How well do first-principles methods describe SrCuSeF (P4/nmm)?

Volume. Calculations give 17.82 Å³/atom with r²SCAN+rVV10, 17.65 Å³/atom with DFT (PBEsol), 18.75 Å³/atom with CHGNet 0.3.0 (machine-learned potential), 17.92 Å³/atom with WC, 18.62 Å³/atom with SevenNet-0 (machine-learned potential), 18.47 Å³/atom with HSE06 hybrid DFT, 18.13 Å³/atom with r²SCANh, 18.14 Å³/atom with r2SCAN meta-GGA, 17.7 Å³/atom with AM05, 18.65 Å³/atom with MS-B86bl, 17.55 Å³/atom with PET-OMAD-S (machine-learned potential), 17.83 Å³/atom with r²SCAN+D3(BJ), 18.31 Å³/atom with HISS and 16.84 Å³/atom with DFT-LDA. Measurements give 18.25 Å³/atom (diffraction).

Lattice constant c. Calculations give 8.902 Å with HSE06 hybrid DFT, 8.848 Å with r2SCAN meta-GGA and 8.728 Å with DFT (PBEsol). In the lab it is 8.842 Å (diffraction).

Lattice constant a. Calculations give 4.074 Å with HSE06 hybrid DFT, 4.054 Å with r2SCAN meta-GGA and 4.021 Å with DFT (PBEsol). Experiment gives 4.063 Å (diffraction).